We ran HSE06@PBE on NbTaO₅ (space group Cmcm, orthorhombic) (at a pressure of 4 GPa) and found that its computed smallest valence-to-conduction band gap at the same k-point is 3.451 eV. When PbAg₂GeSe₄ (space group Ama2, orthorhombic) is calculated with r2SCAN meta-GGA, the computed smallest valence-to-conduction band gap at the same k-point is 1.399 eV. In experiments on GaP0.6As0.4 (alloy, F-43m), the smallest direct gap is 2.16 eV (polycrystal, 1e+17 carriers per cm³, 300 K, electroreflectance). When Ga₅P₃As₂ (space group Imm2, orthorhombic) is calculated with PBE0+D4, the computed smallest valence-to-conduction band gap at the same k-point is 2.822 eV. As measured, SiC (3C, F-43m) has a smallest direct gap of 6.0 eV (298 K). When moissanite-6H (silicon carbide) (P63mc symmetry prior to optimization) is calculated with HSE06@PBE, the computed smallest valence-to-conduction band gap at the same k-point is 4.184 eV. When SnMgO₂ (space group P4mm, tetragonal) is calculated with HSE06@PBE, the computed smallest valence-to-conduction band gap at the same k-point is 2.811 eV. We ran HSE06 hybrid DFT on Bi₂Sb₂Se₃Te₃ (space group Pm, monoclinic) (-0.5% isotropic strain within the (001) plane) and found that its computed smallest valence-to-conduction band gap at the same k-point is 0.470 eV. When AlBN2 (space group P3m1) is calculated with PBE0, the computed smallest valence-to-conduction band gap at the same k-point is 7.341 eV. When sodium thioantimonate (space group I4̄3m, cubic) (uniaxial strain ∥ [111]: +1%) is calculated with HSE06@PBE, the computed smallest valence-to-conduction band gap at the same k-point is 2.979 eV. When InB2AlP4 (space group Amm2) (-1% uniaxial strain along [001]) is calculated with DFT (PBE), the computed smallest valence-to-conduction band gap at the same k-point is 0.390 eV. When SnSi₄C₅ (space group I4̄, tetragonal) is calculated with HSE06@PBE, the computed smallest valence-to-conduction band gap at the same k-point is 3.003 eV. When SnPbO₂ (space group P4mm, tetragonal) (uniaxial strain ∥ [001]: -1%) is calculated with HSE06@PBE, the computed smallest valence-to-conduction band gap at the same k-point is 2.336 eV. We ran HSE06 hybrid DFT on GeSi₂ (space group P3̄m1, trigonal) ((0001) biaxial strain, ε∥ = -3.6%, ε⊥ = 0) and found that its computed smallest valence-to-conduction band gap at the same k-point is 1.985 eV. We ran HSE06@PBE on HfSnSi2O8 (space group I-4m2) (-1.5% uniaxial strain along [001], other dimensions held) and found that its computed smallest valence-to-conduction band gap at the same k-point is 4.976 eV. When Mg₆SeTe₅ (space group P3m1, trigonal) is calculated with LAK, the computed smallest valence-to-conduction band gap at the same k-point is 2.804 eV. When TiGeO4 (space group Pmmm) (-2% uniaxial strain along [100]) is calculated with WC, the computed smallest valence-to-conduction band gap at the same k-point is 1.373 eV. In experiments on AlN (F-43m), the smallest direct gap is 5.93 eV (film, spectroscopic ellipsometry). We ran GW (G₀W₀@PBE) on aluminum nitride (space group P6₃/mmc, hexagonal) and found that its computed smallest valence-to-conduction band gap at the same k-point is 6.487 eV. In experiments on unstrained NaLaW2O8 (I41/a), the optical gap is 4.07 eV (powder, UV absorption spectroscopy). We ran DFT (PBE) on scheelite-type sodium lanthanum tungstate (space group I4̄, tetragonal) (uniaxial strain ∥ [001]: +2%) and found that its computed smallest valence-to-conduction band gap at the same k-point is 4.146 eV. Experimentally, CuGaO2 (Pna21) has a band gap of 1.47 eV (powder, diffuse reflectance absorption edge). When 2H-copper gallium oxide is calculated with r2SCAN meta-GGA, the computed smallest valence-to-conduction band gap at the same k-point is 2.192 eV. In experiments on Al0.2In0.8P (P63mc), the band gap is 1.8 eV (nanostructure, 300 K, broad cathodoluminescence peak assigned to the shell). When AlIn₄P₅ (space group R3m, rhombohedral) (-3% isotropic strain within the (0001) plane) is calculated with DFT-LDA, the computed smallest valence-to-conduction band gap at the same k-point is 0.811 eV. We ran DFT (PBE) on CdMgSTe (space group R3m, rhombohedral) (-1% isotropic strain within the (112̄0) plane) and found that its computed smallest valence-to-conduction band gap at the same k-point is 0.761 eV. In the lab, CdP2 (P43212) shows a band gap of 2.06 eV (single crystal, 300 K). When cadmium diphosphide (space group I4₁22, tetragonal) is calculated with rSCAN, the computed smallest valence-to-conduction band gap at the same k-point is 1.759 eV. We ran r2SCAN meta-GGA on RuZrN₂ (space group R3̄m, rhombohedral) and found that its computed smallest valence-to-conduction band gap at the same k-point is 1.023 eV. When SnGeSi₁₀ (space group Cm, monoclinic) is calculated with DFT (PBE), the computed smallest valence-to-conduction band gap at the same k-point is 0.477 eV. We ran GW (G₀W₀@PBE) on titanium orthosilicate (space group F4̄3m, cubic) and found that its computed smallest valence-to-conduction band gap at the same k-point is 6.998 eV.